Crystal & Space group & Case & Functional & Remark & Result & experiment \\
\hline
CdZn$_4$Se$_5$ (100) & I$\bar{4}$m2, no. 119 & 6.2 Å thick film & MACE-MPA-0 (machine-learned potential) & - & surface energy 0.3 J/m2 & - \\
Ti$_2$Mo$_3$ (100) & C2/m, no. 12 & 6.3 Å thick film & PBEsol & - & work function 3.4 eV & - \\
Sr$_2$CuO$_4$ & - & thin (001)-oriented layer, with a thickness of about 12 Å, orientation given in the ordered crystal's own axes & r²SCAN & doubtful & density of states within about 0.2 eV of the Fermi level 0.395 states/eV per atom & - \\
Cd$_3$HgTe$_4$ & P3m1, no. 156 & $\mathrm{Bi_{Hg}}$ defect (site 1 of 2), 16.7% Bi doping & PBEsol & doubtful & net spin moment of the cell 0.335 μB; largest spin moment on one atom 0.043 μB & - \\
Mo$_6$GaSb & Pm$\bar{3}$, no. 200 & - & PBE & - & density of states within about 0.4 eV of the Fermi level 0.552 states/eV per atom & - \\
GaAl$_5$N$_6$ & Cm, no. 8 & $\mathrm{Ga_{Al}}^{0}$ defect (site 1 of 5), 36-atom simulation cell, with respect to the elemental phases & LDA & - & defect formation energy 1.9 eV & - \\
Si$_2$CGe (11$\bar{2}$0) & R3m, no. 160 & 5.3 Å thick film & PBE & - & surface energy 1.2 J/m2 & - \\
GeSb$_2$Se$_2$Te$_2$ & R3m, no. 160 & 2D slab, number of layers: 2 & HSE06 & - & computed smallest direct gap 0.343 eV & - \\
PtSTe & P3m1 & (11-20) surface, 5.8 Å film & PET-OMat-S (machine-learned potential) & - & surface energy 0.7 J/m2 & - \\
NaInO2 & R-3m & (10-10) surface, 5.7 Å film & HSE06@PBE & - & computed band gap 2.1 eV & NaInO2 (R-3m): optical gap = 3.85 eV (from a Tauc plot, at an unstated temperature, by diffuse reflectance, on a powder) \\
HfSnS$_4$ & C2/m, no. 12 & 2D slab, number of layers: 1 & LDA & doubtful: the gap is so narrow that the bands may be crossed or inverted & computed band gap 0.1 eV & - \\
CuPt-ordered In$_2$PAs (11$\bar{2}$0) & R3m, no. 160 & 6.3 Å thick film & HSE06@PBE & - & computed band gap 1.1 eV & - \\